tetragonal HfTiIr2Cu2Ga2 (P-4m2) by GGA-PBEsol -> volume per atom 14.4 Å³ per atom
Rb2ZrClI5 (I4mm) by PET-MAD-S 1.6 (machine-learned potential) -> volume per atom 41.9 Å³ per atom
cubic NiGaP (F-43m) by SOGGA11 -> volume per atom 15.0 Å³ per atom
HfAuAl (F-43m) by DFT-LDA -> volume per atom 19.6 Å³ per atom
trigonal HgCd3STe3 (P3m1) by PBEsol+U -> volume per atom 31.9 Å³ per atom
Mg2LiInSe4 (Cm) by PET-MAD-S 1.6 (machine-learned potential) -> volume per atom 26.3 Å³ per atom
tetragonal GeO2 (I4/m) by SevenNet-0+D3(BJ) (machine-learned potential) -> volume per atom 11.7 Å³ per atom [expt.: GeO2 (P42/mnm): volume 9.20 Å³/atom (diffraction)]
monoclinic LuSbO4 (P2/c) by HSE -> volume per atom 12.5 Å³ per atom
cubic BeZn3Se4 (P-43m) by r²SCAN-L -> volume per atom 21.4 Å³ per atom
triclinic ZrAuCl6 (P-1), -3% equibiaxial strain in (010) by rVV10 -> volume per atom 24.6 Å³ per atom
orthorhombic BaSrCaFeO5 (Imm2), external pressure of 4 GPa by HSE -> volume per atom 13.4 Å³ per atom
LaCuO3 (R-3c), +2.4% uniaxial strain along [11-20] by WC -> volume per atom 11.5 Å³ per atom [expt.: unstrained LaCuO3 (R-3c): volume 11.54 Å³/atom (diffraction)]
tetragonal KAuC2 (P42/mmc), -1.2% equibiaxial strain in (001) by PET-OMat-S (machine-learned potential) -> volume per atom 26.2 Å³ per atom
orthorhombic MnGeO3 (Pmma) by r²SCAN+rVV10 (remark: not the ground state) -> volume per atom 12.1 Å³ per atom [expt.: MnGeO3 (Pbca): volume 12.20 Å³/atom (diffraction)]
HgGa4P4Se (R3m), +0.75% biaxial strain in the (0001) plane by PET-MAD-S 1.6 (machine-learned potential) -> volume per atom 21.9 Å³ per atom
L21 TaFe2Al, external pressure of 4 GPa by r²SCAN -> volume per atom 12.4 Å³ per atom
tetragonal CsRbAgCl7 (I-4m2) by r²SCAN -> volume per atom 30.6 Å³ per atom
Mg6Ga3Si2Ge (C2), -0.8% biaxial strain in the (001) plane by HSE -> volume per atom 19.3 Å³ per atom
tetragonal Mg4Mn4Si3Ge (I4mm) by HSE (remark: not the ground state; doubtful) -> volume per atom 18.1 Å³ per atom
zinc-blende SiC by PET-OMat-S (machine-learned potential) -> volume per atom 10.5 Å³ per atom [expt.: volume 10.35 Å³/atom (diffraction)]
RbICl2 (R-3m) by PET-OMat-S (machine-learned potential) -> volume per atom 36.4 Å³ per atom
tetragonal MgCdHg2S4 (I-42m) by DFT-LDA -> volume per atom 24.1 Å³ per atom
Co2NiAl (P4/mmm), -1% uniaxial strain along [110] by GGA-PBEsol -> volume per atom 10.9 Å³ per atom
tetragonal Lu4CS3 (I4/mmm) by N12 -> volume per atom 17.9 Å³ per atom
RbKNaP (P63mc) by SOGGA11 (remark: doubtful: it relaxed to a cell whose proportions differ from the given one's by over 8%) -> volume per atom 39.8 Å³ per atom
SnSe2 (I-42d) by r²SCAN -> volume per atom 32.5 Å³ per atom [expt.: SnSe2 (P-3m1): volume 25.64 Å³/atom (diffraction)]
monoclinic TlSbF4 (C2) by vdW-DF3-opt2 (remark: doubtful: it relaxed to a cell whose proportions differ from the given one's by over 8%) -> volume per atom 19.3 Å³ per atom [expt.: TlSbF4 (P21/c): volume 18.04 Å³/atom (diffraction)]
trigonal Cd6TeSe5 (P31m) by GGA-PBEsol -> volume per atom 29.1 Å³ per atom
K3Br2Cl (Cmcm) by GGA-PBEsol -> volume per atom 33.6 Å³ per atom
orthorhombic Mg3RhGa2 (Immm), +2% [100] uniaxial strain by r²SCAN -> volume per atom 17.9 Å³ per atom
rhombohedral AgInGe2O6 (R3) by r²SCAN+rVV10 -> volume per atom 10.4 Å³ per atom
tetragonal NiAgCu2 (I-4m2) by r²SCAN+rVV10 -> volume per atom 12.4 Å³ per atom